Task: estimate the r2SCAN meta-GGA result for B11 TiCu.
Answer: net moment 0.00 μB/atom

Q: What does HSE06 hybrid DFT give for marcasite-type RuTe2 [Pnnm]?
A: The computed band gap is 1.09 eV.
In the lab, RuTe2 (Pa-3) shows a band gap of 0.39 eV (single crystal, optical absorption).

Task: estimate the HSE06 hybrid DFT result for In2Ge2S5 [P-3m1].
Answer: computed band gap 0.89 eV

Q: What does r2SCAN meta-GGA give for Cu2AuZn2 [I4/mmm, #139]?
A: The states at Fermi level is 0.248 per eV per atom.

Task: estimate the r2SCAN meta-GGA result for CaW4Ru45Os6 [P-6m2, #187].
Answer: volume 13.9 Å³/atom

Task: estimate the the Hubbard-I limit (on PBEsol, with multiplets scaled to measurement) result for Yb2CrO6 [C2/c, #15].
Answer: f ion's valence in the Hubbard-I limit 3 and energy to bring an electron from the filled bands into the f shell, in the Hubbard-I limit 3.8 eV

Task: estimate the r2SCAN meta-GGA result for CsRh8Be2Al4Te2 [P4/mmm, #123].
Answer: energy of formation -0.88 eV/atom

Q: What does r2SCAN meta-GGA give for the (001) face of NaMo2O5 [P-1, #2]?
A: The adsorption energy of whole H2 in r2SCAN is -0.07 eV.

Q: What does HSE06 hybrid DFT give for Hf7RuO16 [P1, #1]?
A: The computed band gap is 2.31 eV.

Q: What does r2SCAN meta-GGA give for the (011) face of NaLa2SbO6 [P21/c, #14] (different surface termination) (remark: perhaps lowered by a distortion)?
A: The surface energy is 1.27 J/m2.

Task: estimate the r²SCAN+U result for Ca2NiIrO6 [P21/c, #14].
Answer: bulk modulus 156 GPa

Q: What does r²SCAN+U give for Mn2ScTaO6 [P1, #1]?
A: The density is 5.90 g/cm³ and the energy above competing phases is 12 meV/atom.

Q: What does RPBE give for the (010) face of Sm3Ru2GaGe2 [Cmcm, #63]?
A: The adsorption energy of N by RPBE is -0.80 eV.

Task: estimate the r2SCAN meta-GGA result for V4Mn2CoSi [R-3m, #166].
Answer: largest atomic moment 2.68 μB, magnetisation 0.09 T and size of the spin polarisation at Fermi level 1 %

Q: What does r²SCAN+D4 give for HfS2 [P63mc]?
A: The volume is 23.1 Å³/atom.

Task: estimate the the study of doping limits (r²SCAN, against HSE06's band edges) result for BaZnS2 [Pnma, #62].
Answer: p-type doping limit above the valence-band top 0.02 eV and n-type doping limit below the conduction-band bottom 0.36 eV

Q: What does r2SCAN meta-GGA give for ErCu4Au [F-43m, #216] (remark: 4f levels left out)?
A: The computed band gap is 0.00 eV.

Task: estimate the r2SCAN meta-GGA result for Ir2Sn3Ge [R-3m].
Answer: net moment 0.00 μB/atom

Q: What does r2SCAN meta-GGA give for Ta5C3N3 [C2/m, #12] (rich: C)?
A: The surface energy of the lowest termination of the easiest face at the C-rich limit is 0.87 J/m² and the work function of the lowest termination of the easiest face where C is richest is 5.60 eV.

Q: What does r²SCAN+D4 give for Ti2Nb4N3Cl4F2 [C2/m]?
A: The computed band gap is 0.00 eV.

Task: estimate the r2SCAN meta-GGA result for the (31-2) face of Ti2GaAl4Ge [C2/m, #12].
Answer: work function 4.24 eV

Q: What does HSE06 hybrid DFT give for ZnAu2SiTe4 [P-4, #81]?
A: The net moment is 0.00 μB/atom.

Task: estimate the r2SCAN meta-GGA result for SrZnAlF7 [C2/c, #15].
Answer: bulk modulus 81 GPa

Q: What does r2SCAN meta-GGA give for the (100) face of Ba12PbZn12ZrS28 [I4/m, #87]?
A: The surface energy is 0.60 J/m2.

Q: What does r2SCAN meta-GGA give for a neutral vacancy on the N sublattice in MgBe10C4N2 [P-4m2, #115] (at the N-rich extreme)?
A: The defect formation energy is 5.81 eV.

Q: What does r²SCAN+rVV10 give for KZr4Cu2Si4P2Se2F [P-4m2, #115]?
A: The net moment is 0.00 μB/atom.

Q: What does r2SCAN meta-GGA give for ZnZrSe3 [P-3m1, #164]?
A: The volume is 25.9 Å³/atom.

Task: estimate the r2SCAN meta-GGA result for ScNiC2 [Amm2, #38].
Answer: net moment 0.00 μB/atom

Task: estimate the r2SCAN meta-GGA result for EuHf17(CN2)9N17F [P3m1, #156].
Answer: energy of formation -1.31 eV/atom

Q: What does r2SCAN meta-GGA give for the (210) surface of YHf2ZrN4 [P21/m]?
A: The surface energy is 1.50 J/m2.

Q: What does r2SCAN meta-GGA give for the (1-11) face of Pb2Y15In15O48 [P1, #1]?
A: The surface energy is 1.26 J/m2.

Task: estimate the r2SCAN meta-GGA result for BSb [P63mc].
Answer: bulk modulus 105 GPa